First-principles data

1. Ag2S3 (space group Fdd2), (100) surface, 12.0 Å film: PBEsol+D3 electron affinity 4.37 eV
2. Hf2ZrRhAu2Al3 (space group Amm2), Ti substituting for Zr, 1 in 4: DFT-PBEsol electronic DOS in a window of about ±0.4 eV centered on the Fermi energy 0.557 states/eV per atom
3. Au2 Co3 Ta2 (space group R-3m): DFT (LDA) electronic DOS in a window of about ±0.2 eV centered on the Fermi energy 0.813 states/eV per atom
4. Ag1 Au1 Mg2(110) (space group Fm-3m), 9.2 Å thin film: DFT (LDA) (remark: doubtful: it includes the strain energy of another functional's geometry) specific surface energy 1.22 J/m2
5. Y4PtIn3, (110) film, about 10 Å thick (on the ordered crystal's own axes), with La for the outermost Y: hybrid DFT (HSE06) (remark: doubtful: this k-mesh is coarse for a metal) E_vac − E_F 2.84 eV
6. Au2CuSn4 (space group C2/m), (001) surface, 5.9 Å film: HSE12 (remark: doubtful: it includes the strain energy of another functional's geometry) specific surface energy 0.48 J/m2
7. Nb1 Ru6 Ta2 Ti3 (space group I4mm): r²SCAN-L electronic DOS in a window of about ±0.4 eV centered on the Fermi energy 1.113 states/eV per atom
8. Mn1 Sn2 Te4(100) (space group C2/m), 13.5 Å thin film: DFT (r2SCAN) E_vac − E_F 4.64 eV
9. Au1 Pt2 (space group P-3m1): rVV10+SOC volume per atom 16.8 A^3/atom
10. Al2 Fe1 La1 O6 (space group R3), neutral vacant Al site (site 2 of 2), supercell of 40 atoms: optB88-vdW (remark: not the ground state; doubtful: the moment doesn't fit the electron count, so bands are partly filled on this k-mesh) net spin magnetisation per cell 13.81 μB, largest local magnetic moment (spin contribution) 3.021 μB
11. Ir2 Ta1 Ti5 (space group P-4m2): DFT (r2SCAN) electronic DOS in a window of about ±0.4 eV centered on the Fermi energy 1.088 states/eV per atom
12. Co3 Mo1 Rh3 Ta1 (space group P-6m2), neutral Co on the Rh site, supercell of 24 atoms: PBEsol+DMFT largest screened d-shell local moment in the paramagnetic phase 0.367 μB, largest equal-time local magnetic moment of any d shell 1.794 μB
13. In1 Rh3 (space group I4/mmm): PET-OMat-S (machine-learned potential) volume per atom 15.5 A^3/atom
14. C1 Cr1 Mo1 N1(11-20) (space group P-3m1), 6.9 Å thin film: DFT-PBEsol electronic DOS in a window of about ±0.2 eV centered on the Fermi energy 0.598 states/eV per atom, spin polarization ratio near the Fermi energy 1.26 %
15. Nb1 O14 Sb3 Sr4 (space group Cm): DFT (r2SCAN) CBM effective mass 0.46 m0
16. Ni6 Pd1 V1 (space group P4/mmm), neutral Ni on the Pd site, 32-atom host supercell, chemical potentials taken from the elemental phases: DFT (r2SCAN) (remark: doubtful) defect formation enthalpy ΔH_f -0.07 eV
17. α-Co (space group P63/mmc): DFT (LDA) electronic DOS in a window of about ±0.4 eV centered on the Fermi energy 1.197 states/eV per atom, spin polarization ratio near the Fermi energy -18.94 %, largest local magnetic moment (spin contribution) 1.525 μB; vs observed: ordered moment 1.71 μB (powder, for Co)
18. Al17 B36 Zr1 (space group R-3m): HSE12+SOC electronic DOS in a window of about ±0.4 eV centered on the Fermi energy 0.084 states/eV per atom
19. Al1 Sb1(100) (space group P42/mnm), 18.7 Å thin film: DFT-PBEsol electron affinity 4.75 eV; vs observed: Al1 Sb1 (zincblende, F-43m): electron affinity 3.65 eV
20. Al1 Cu2 Ti1(10-10) (space group P63/mmc), 10.6 Å thin film: DFT-PBEsol E_vac − E_F 3.99 eV
21. Cu1 In1 S2 (space group R3m), neutral Cu on the In site, supercell of 28 atoms: hybrid DFT (HSE06) calculated widest gap in the density of states around E_F 0.441 eV, calculated energy gap between occupied and unoccupied states 0.000 eV; vs observed: undoped Cu1 In1 S2 (chalcopyrite, I-42d): band gap 1.53 eV (300 K)
22. Si4GeSn3 (space group R3), neutral Si vacancy (next to 1 Ge and 3 Sn), 32-atom cell, from the pure elements: PET-OMat-S (machine-learned potential) defect formation enthalpy ΔH_f 0.48 eV
23. Ag1 Pd1 Sc1 (space group Cmcm), neutral vacant Sc site, 36-atom host supercell, chemical potentials taken from the elemental phases: r²SCAN+SOC (remark: doubtful: it includes the strain energy of another functional's geometry) defect formation enthalpy ΔH_f 2.64 eV
24. F6 Mn1 Sr1(11-20) (space group R-3m), 3.6 Å thin film: HISS net magnetic moment μ 0.38 μB per atom